Simulation summary

SevenNet-0 (machine-learned potential) run on Nb2Co2In in P4/mbm (remark: without LO-TO splitting) finished: highest phonon wavenumber at q = 0 (without LO–TO splitting) = 260 cm^-1
MACE-MPA-0 (machine-learned potential) run on Sr4CuO5 in I4/m (remark: without LO-TO splitting) finished: highest phonon wavenumber at q = 0 (without LO–TO splitting) = 395 cm^-1
PET-MAD-S 1.6 (machine-learned potential) run on PbAu2SiS4 in I222 (remark: without LO-TO splitting) finished: highest phonon wavenumber at q = 0 (without LO–TO splitting) = 482 cm^-1
DFT (PBEsol) run on rock-salt ScN in Fm-3m (remark: without LO-TO splitting) finished: highest phonon wavenumber at q = 0 (without LO–TO splitting) = 304 cm^-1 [observed: ScN (Fm-3m): highest zone-centre phonon = 340.7 cm⁻¹ (film, spectroscopic ellipsometry)]
MACE-MPA-0 (machine-learned potential) run on Y₆Ga₂N in Fm3̄m (remark: without LO-TO splitting) finished: highest phonon wavenumber at q = 0 (without LO–TO splitting) = 346 cm^-1
BLYP run on Sr2IrPtSi2 in P-4m2 (remark: without LO-TO splitting) finished: highest phonon wavenumber at q = 0 (without LO–TO splitting) = 321 cm^-1
PET-MAD-S 1.6 (machine-learned potential) run on RbAg₃Br₆ in Cmmm (remark: without LO-TO splitting) finished: highest phonon wavenumber at q = 0 (without LO–TO splitting) = 199 cm^-1
SevenNet-l3i5 (machine-learned potential) run on MnNi₆Sn in P4/mmm (remark: without LO-TO splitting) finished: highest phonon wavenumber at q = 0 (without LO–TO splitting) = 272 cm^-1
EAM (force field) run on Co₂Pt₆Ni in Fmmm (remark: without LO-TO splitting) finished: highest phonon wavenumber at q = 0 (without LO–TO splitting) = 236 cm^-1
PET-OMAD-S+D3(BJ) (machine-learned potential) run on chalcopyrite AuInTe₂ (remark: without LO-TO splitting) finished: highest phonon wavenumber at q = 0 (without LO–TO splitting) = 173 cm^-1
MACE-MPA-0 (machine-learned potential) run on Fe₂Pt₂Ni₃ in Cmmm (remark: without LO-TO splitting) finished: highest phonon wavenumber at q = 0 (without LO–TO splitting) = 276 cm^-1
PET-MAD-S 1.6+D3(BJ) (machine-learned potential) run on SrGaSiH in P3m1, (101̄0)-plane biaxial strain: -2.4% (remark: without LO-TO splitting) finished: highest phonon wavenumber at q = 0 (without LO–TO splitting) = 1161 cm^-1
r2SCAN meta-GGA run on Cd2SeTe in P-4m2, +2% uniaxial strain along [100] (remark: without LO-TO splitting) finished: highest phonon wavenumber at q = 0 (without LO–TO splitting) = 165 cm^-1
MACE-MPA-0 (machine-learned potential) run on Bi₃O₄Br in P4/mmm (remark: without LO-TO splitting) finished: highest phonon wavenumber at q = 0 (without LO–TO splitting) = 479 cm^-1
PET-OMat-S (machine-learned potential) run on In₂Ga₂Al₃Sb₇ in R3m (remark: without LO-TO splitting) finished: highest phonon wavenumber at q = 0 (without LO–TO splitting) = 310 cm^-1
SevenNet-l3i5 (machine-learned potential) run on Fe₃TlCd₂ in P4/mmm (remark: without LO-TO splitting) finished: highest phonon wavenumber at q = 0 (without LO–TO splitting) = 220 cm^-1
DFT (PBEsol) run on Ag2PtI3Br in Amm2, on the lattice of K2PtI3Br (remark: without LO-TO splitting) finished: highest phonon wavenumber at q = 0 (without LO–TO splitting) = 237 cm^-1
DFT (PBEsol) run on K2GeBr6 in I4/m (remark: without LO-TO splitting) finished: highest phonon wavenumber at q = 0 (without LO–TO splitting) = 226 cm^-1
PET-OMat-S (machine-learned potential) run on YCd₂Ga₂ in I4/mmm (remark: without LO-TO splitting) finished: highest phonon wavenumber at q = 0 (without LO–TO splitting) = 193 cm^-1
DFT (PBEsol) run on TaRuCo₂ in P4/mmm, +1.2% [100] uniaxial strain (remark: without LO-TO splitting) finished: highest phonon wavenumber at q = 0 (without LO–TO splitting) = 241 cm^-1
DFT (PBEsol) run on AlRhH₆ in R3̄m (remark: without LO-TO splitting) finished: highest phonon wavenumber at q = 0 (without LO–TO splitting) = 1972 cm^-1
PET-OMat-S (machine-learned potential) run on TaWTi2C4 in C2/m (remark: without LO-TO splitting) finished: highest phonon wavenumber at q = 0 (without LO–TO splitting) = 708 cm^-1
r2SCAN meta-GGA run on LuRu2BP in Cmcm (remark: without LO-TO splitting) finished: highest phonon wavenumber at q = 0 (without LO–TO splitting) = 881 cm^-1
r2SCAN meta-GGA run on MgNbOsAl in F4̄3m (remark: without LO-TO splitting) finished: highest phonon wavenumber at q = 0 (without LO–TO splitting) = 369 cm^-1